Calculated properties

compound & symmetry & theory & net magnetic moment μ [μB per atom] & experiment \\
\hline
TlI₂ & No. 164 & r2SCAN+rVV10 & 0.00 & - \\
ordered K₀.₅Na₀.₅AsTeO₆ & No. 147 & r2SCAN+rVV10 & 0.00 & - \\
K₃AgO₂ & No. 167 & r2SCAN+rVV10 & 0.00 & - \\
Cu₄TiTe₄ & No. 38 & r2SCAN & 0.04 & - \\
Tl2MnPdCl6 & C2 & r2SCAN+U & 0.00 & - \\
CaCuOBr & No. 166 & r2SCAN & 0.00 & - \\
AgGe₃SbTe₅ & No. 160 & r2SCAN+rVV10 & 0.00 & - \\
Cs₂CuVS₄ & No. 44 & r2SCAN+rVV10 & 0.00 & - \\
ordered Cs₂Mg₀.₅Cd₀.₅Se₂ & No. 23 & r2SCAN+rVV10 & 0.00 & - \\
BaHfSe₃ & No. 62 & r2SCAN+rVV10 & 0.00 & - \\
NaMoF₄ & No. 13 & r2SCAN & 0.00 & - \\
RbK₂Cd₃Sb₃ & No. 155 & HSEsol & 0.00 & - \\
Mn3RuSnSb3 & C2/c & r2SCAN & 1.33 & - \\
ordered In₀.₅Ga₀.₅TeI & No. 156 & r2SCAN+rVV10 & 0.00 & - \\
EuMn₂P₂ & No. 164 & r2SCAN & 0.00 & - \\
CaNi₆Be₆ & No. 139 & r2SCAN & 0.00 & - \\
Mn2CrO6 & C2/m & r2SCAN & 0.00 & - \\
CoFeO(PO₄) & No. 15 & HSE06 & 0.00 & - \\
BaCu₂Se₂ & No. 140 & r2SCAN+rVV10 & 0.00 & - \\
Mg₃B₂N₄ & No. 72 & r2SCAN & 0.00 & - \\
La2NiMnO6 & P21/c & B3LYP & 0.50 & saturation moment per atom = 0.439 μB (polycrystal, 5 K, magnetization up to 5 T) \\
CdTe2 & Pa-3 & r2SCAN & 0.00 & - \\
Li₂FeNbO₆ & No. 146 & PBE & 0.00 & - \\
Fe₂WO₆ & No. 60 & r2SCAN & 0.00 & - \\